1. HfTi₃O₈ in C2/m, uniaxially strained by -0.75% along [001]: GFN1-xTB (tight binding) hole mass (harmonic mean over directions) 0.802 m_e, energy relative to the unstrained cell 0.220 meV/atom, uniaxial stress, positive in tension -0.944 GPa
2. thortveitite-type In2Ge2O7 in C2/m, +1% uniaxial strain along [001]: DFT (PBEsol) lattice constant a 6.637 Å, lattice constant b 8.832 Å, lattice constant c 5.010 Å, density 5.632 g/cm³, mean distance to the nearest neighbour 1.825 Å, shortest distance from In to its first shell of neighbours 2.122 Å [expt.: In2Ge2O7 (C2/m): a = 6.647, b = 8.773, c = 4.918 Å (300 K, X-ray diffraction, on the paper's own axes)]
3. ordered chalcopyrite zinc tin diphosphide: DFT (PBEsol) lowest optical phonon at the zone centre (negative if imaginary) 79.66 cm⁻¹
4. ZrHfMo4N6 in P-3m1: SevenNet-0 (machine-learned potential) (remark: without LO-TO splitting) top optical phonon 662 cm⁻¹
5. K2Pb2Cr2O7 in P-3: PBE+U largest spin moment on one atom 1.940 μB
6. HfNb2WN2 in P4mm: DFT (PBEsol) lattice constant a 3.119 Å, lattice constant c 8.025 Å, density 12.25 g/cm³, mean distance to the nearest neighbour 2.183 Å
7. Sc₃Ga₂AlN₆ in P3m1: PET-MAD-S 1.6 (machine-learned potential) lowest optical phonon at the zone centre (negative if imaginary) 65.19 cm⁻¹
8. AgAlO₂ (silver aluminium oxide) in P6₃/mmc, under biaxial strain of +1.5% in the (0001) plane, other dimensions fixed: GW (G₀W₀@PBEsol) calculated smallest direct gap 3.785 eV